Computed values

DFT-PBEsol predicts that LaGeS [#129] has a ρ_0λ along c of 102.7 10⁻¹⁶ Ω m².
MVS predicts that Ca₃PtO₄ [#139] has an electron effective mass of 0.83 m_e.
DFT-HSE06 predicts that SrBa3S4 [P4/mmm] has a theoretical energy gap of 3.17 eV.
DD-r2SCANH gives ordered Cd₀.₂₅Zn₀.₇₅Se₀.₅Te₀.₅ [#6] ((010) plane strained biaxially by -2.4%) a theoretical direct band gap of 1.820 eV.
r2SCAN+rVV10 predicts that CaPb2BrCl5 [Cm] has a ΔE_f of -1.84 eV/atom.
DFT (LDA) predicts that strontium scandate [#40] has a theoretical energy gap of 3.44 eV.
DFT-PBEsol gives ordered ZnS₀.₅Se₀.₂₅Te₀.₂₅ [#38] a compression modulus of 66 GPa.
r2SCAN+SOC gives Cs2MoOF5 [I4mm] a largest on-site spin moment of 0.892 Bohr magnetons and a largest absolute orbital contribution to an atom's magnetic moment of 0.047 Bohr magnetons.
HISS gives LiLu₂RuO₆ [#14] a largest on-site spin moment of 1.925 Bohr magnetons.
DFT-PBEsol gives Y₆SbAs₃Se₂ [#5] a N(E) within ~0.4 eV of E_F of 0.289 states/eV per atom, a Hill shear modulus of 51.66 GPa, a Hill-averaged Young's modulus of 127.6 GPa, a highest Gamma-point phonon wavenumber of the calculated cell of 222.6 cm-1, a ΔH_mix relative to Y₃Sb₂Se (Immm) and Y₃As₂Se (Immm) of 10.12 meV per atom and a Poisson's ratio (Voigt–Reuss–Hill average) of 0.235.
PET-MAD-S 1.6 (machine-learned potential) gives KNaCdSnS₄ [#82] a compression modulus of 28 GPa.
In experiments on SrO (NaCl type, Fm-3m), the formation enthalpy is -592 kJ/mol (298 K). DFT (LDA) gives strontium oxide [#194] (initialized in the wurtzite phase) a ΔE_f of -3.03 eV/atom.
HSE12s gives VInSbF₆ [#143] ((0001) plane strained biaxially by +2%) a theoretical energy gap of 3.02 eV.
DFT-PBEsol predicts that SrCaSe4 [C2] has a ΔH_mix relative to SrSe₂ (C2/c) and CaSe₂ (C2/c) of 1.499 meV per atom.
DFT-HSE06 predicts that Sr3AlO [Pm-3m] (on the lattice of Sr3InO) has a theoretical energy gap of 0.00 eV.
DFT-PBEsol predicts that HfAlC2 [P4/mmm] (remark: without LO-TO splitting) has an ω_max(Γ) of 656 cm-1.
DFT-PBEsol gives BaSrCa2O2Te2 [P3m1] (+3.6% biaxial strain in the (0001) plane) an atomic volume of 29.4 Å^3/atom.
DFT-r2SCAN gives Y₂AgAu₃In₂ [#115] a N(E) within ~0.4 eV of E_F of 0.371 states/eV per atom, a highest Gamma-point phonon wavenumber of the calculated cell of 167.6 cm-1 and a ΔH_mix relative to YAg₂In (Fm3̄m) and YAu₂In (Fm3̄m) of -6.703 meV per atom.
SevenNet-0 (machine-learned potential) gives PdNiAuIn [#47] (remark: doubtful: it relaxed to a cell whose proportions differ from the given one's by over 8%) a Hill shear modulus of 23.07 GPa, a Hill-averaged Young's modulus of 65.33 GPa, a Poisson's ratio (Voigt–Reuss–Hill average) of 0.416, a longitudinal sound velocity v_l (polycrystalline) of 3.613 km s⁻¹, an isotropic aggregate V_S of 1.369 km s⁻¹ and a θ_D from the mean sound velocity of 183.2 K.
PET-OMat-S (machine-learned potential) predicts that Ag₂CdGeS₄ [#121] ([100] axis strained by +2%, remaining dimensions unchanged) (remark: without LO-TO splitting) has an ω_max(Γ) of 334 cm-1.
DFT-r2SCAN gives Cs₃H₂I [#164] an atomic volume of 40.7 Å^3/atom.
Stillinger-Weber (force field) gives 8H-zinc sulfide ((112̄0) plane strained biaxially by +1.6%) a ΔE vs. the undeformed cell of 3.013 meV per atom and a mean in-plane stress σ_∥ (positive = tensile) of 1.500 GPa.
PET-OMat-S (machine-learned potential) gives ordered TiPtSn₀.₇₅Si₀.₂₅ [#25] a softest optical mode frequency at q = 0 (negative if unstable) of 73.46 cm-1, a lattice thermal conductivity (κ_xx + κ_yy + κ_zz)/3 at 300 K of 12.88 W/m-K and a direction-averaged lattice contribution to the thermal conductivity at 300 K with every element isotopically pure of 13.10 W/m-K.
DFT-HSE06 gives ScMo₅ [#12] ((001) plane strained biaxially by +1.5%) a N(E) within ~0.2 eV of E_F of 0.559 states/eV per atom, a ΔE vs. the undeformed cell of 9.211 meV per atom and a mean in-plane stress σ_∥ (positive = tensile) of 5.866 GPa.
DFT-PBEsol gives Pb₃Zn₂Te₅ [#119] an atomic volume of 37.6 Å^3/atom.
WC predicts that TiNbVW [#216] ((001) plane strained biaxially by +0.75%) has a N(E) within ~0.2 eV of E_F of 1.699 states/eV per atom and an average electron speed at the Fermi level of 3.762 10⁵ m/s.
optB88-vdW predicts that Cd₂BN₂Cl [#15] (remark: without LO-TO splitting) has an ω_max(Γ) of 1683 cm-1.
DFT-PBEsol predicts that Na2CoSnI6 [R3] has a ΔE_f of -0.77 eV/atom.
AM05 gives Ca₂Pt₂Cd [#71] a theoretical energy gap of 0.00 eV.
DFT-HSE06 predicts that GdVO4 [P2/c] (on the lattice of GdTaO4) has a net spin moment of 1.17 Bohr magnetons per atom.
rMS-RPBEl gives RhGaS [Pmn21] (+1% uniaxial strain along [010]) an atomic volume of 16.3 Å^3/atom.
In the lab, NbAs (I41md) shows a highest zone-centre phonon of 268 cm⁻¹ (at room temperature, by Raman spectroscopy, on a single crystal). DFT-r2SCAN gives NbAs [I41md] (+1.8% shear strain between [100] and [001]) (remark: without LO-TO splitting) an ω_max(Γ) of 268 cm-1.